Computed values

ZnS [P3m1] by r2SCAN → volume 19.6 Å³ per atom [expt.: ZnS (4-layer polytype, P63mc): volume 19.81 Å³/atom (diffraction)]